DFT results

HSE06 predicts that Mn₃Sn (Pm-3m, #221) (remark: not the ground state) has a density of states N(E) averaged over approximately E_F ± 0.2 eV of 0.560 states/eV per atom, a spin polarisation of the electronic states near the Fermi level of -51.89 % and a largest atomic spin magnetic moment of 4.429 μB. In the lab, Mn3Sn (P63/mmc) shows an ordered moment of 2.54 μB (single crystal, for Mn, single-crystal neutron diffraction at 300 K).

r2SCAN gives indium niobate (F-43m, #216) (using the YNbO₄ cell parameters) a static ε_r of 5.

PET-OMat-S (machine-learned potential) gives SrPH (R3m) a V/N of 21 Å³/atom.

MACE-MPA-0 (machine-learned potential) predicts that CuAl2SeTe3 (P1) has a G_H of 11.08 GPa, a Young's modulus E in the Hill approximation of 28.98 GPa, a Poisson's ratio (Voigt–Reuss–Hill average) of 0.307, an isotropic aggregate V_P of 2.906 km s⁻¹, a S-wave velocity of the polycrystalline material of 1.532 km s⁻¹ and a Debye temperature derived from elastic moduli of 165.8 K.

r²SCAN+SOC gives SrCu₂Sn₂ (C2/m, #12) a V/N of 22 Å³/atom.

r2SCAN gives Rb2CaThO4 (P2/m) (+2.4% biaxial strain in the (010) plane) a theoretical band gap E_g of 3.6 eV.

LDA gives LiHfNO (P-6m2, #187) an electron effective mass m* of 0.58 m_e.

rev-vdW-DF2 gives gamma-indium monoselenide (pressurized to 4.5 GPa) a lowest optical-branch frequency at the BZ center (negative for an imaginary mode) of 41.00 cm^-1.

HSE06+D3(BJ) gives Ga₄SnGe₃Se₄ (Cm, #8) (remark: doubtful: it includes the strain energy of another functional's geometry) a heat of formation of -0.4 eV atom⁻¹.

DSH+SOC gives zinc telluride (R3m, #160) a theoretical minimum direct band gap of 2.345 eV. As measured, ZnTe (F-43m) has a band gap of 2.26 eV (298 K).

HSE06 predicts that PdCuAsO (P4/nmm, #129) has a heat of formation of -0.2 eV atom⁻¹.

RPA@r²SCAN predicts that HfOsIrAl (F-43m, #216) has a heat of formation of -0.9 eV atom⁻¹.

r2SCAN predicts that NbIr₃ (Pm-3m, #221) has an a-axis lattice constant of 3.899 angstrom, a theoretical density of 18.75 g/cm³, an average nearest-neighbor distance of 2.757 angstrom, a shortest Ir–X distance (X in the first shell) of 2.757 angstrom and a maximum first-shell Ir–neighbour separation r_max of 2.757 angstrom. In the lab, it shows a = 3.893 Å (diffraction) and a density of 18.8 g/cm³ (L12).

HISS predicts that Hf₂Ge (I4/mcm, #140) (-3% (001) biaxial strain) has a density of states N(E) averaged over approximately E_F ± 0.2 eV of 0.301 states/eV per atom, an elastic strain energy of 31.82 meV atom⁻¹ and an avg. in-plane stress (+ = tension) of -9.468 GPa.

HSE06 gives Ca₂Pt₃Zn (R-3m, #166) a bulk modulus K of 116 GPa.

LDA predicts that tetragonal rutile vanadium dioxide has a density of states N(E) averaged over approximately E_F ± 0.2 eV of 0.534 states/eV per atom, a spin polarisation of the electronic states near the Fermi level of 73.86 % and a largest atomic spin magnetic moment of 1.078 μB.

PET-OMat-S (machine-learned potential) predicts that Sc3CoIn2 (P4/mmm) (-2.4% biaxial strain in the (110) plane) (remark: without LO-TO splitting) has a highest phonon wavenumber at q = 0 (without LO–TO splitting) of 279 cm^-1.

r2SCAN predicts that ScInN2 (P4/nmm) has a C13 of 134.2 GPa, a C33 of 322.5 GPa, a C44 of 145.5 GPa, a Poisson's ratio (Voigt–Reuss–Hill average) of 0.236, an isotropic aggregate V_P of 7.544 km s⁻¹ and a S-wave velocity of the polycrystalline material of 4.436 km s⁻¹.

PBEsol predicts that Zn₃Al (P-6m2, #187) (remark: without LO-TO splitting) has a highest phonon wavenumber at q = 0 (without LO–TO splitting) of 190 cm^-1.

HSE06 predicts that AlIn3N2PAs (P1) (-1% uniaxial strain along [001]) has a V/N of 19 Å³/atom.

r2SCAN gives Ca₂RuIrGaSi (Pmm2, #25) (shear strain of +6.75% between the [010] and [100] directions) a theoretical band gap E_g of 0.0 eV.

HSE06 gives Zr2AgCu (P4mm) a C13 of 94.30 GPa, a C33 of 159.3 GPa, a C44 of 66.83 GPa, a Poisson's ratio (Voigt–Reuss–Hill average) of 0.300, an isotropic aggregate V_P of 4.854 km s⁻¹ and a S-wave velocity of the polycrystalline material of 2.594 km s⁻¹.

r2SCAN predicts that Ba4CaTe5 (I4/mmm) (+2.4% biaxial strain in the (110) plane) (remark: without LO-TO splitting) has a highest phonon wavenumber at q = 0 (without LO–TO splitting) of 150 cm^-1.

PET-OMAD-S (machine-learned potential) gives In₅GaAs₂Sb₄ (C2, #5) a G_H of 21.35 GPa, a Young's modulus E in the Hill approximation of 55.32 GPa, a Poisson's ratio (Voigt–Reuss–Hill average) of 0.296, an empirical-model Hv of 3.224 GPa, an isotropic aggregate V_P of 3.605 km s⁻¹ and a S-wave velocity of the polycrystalline material of 1.941 km s⁻¹.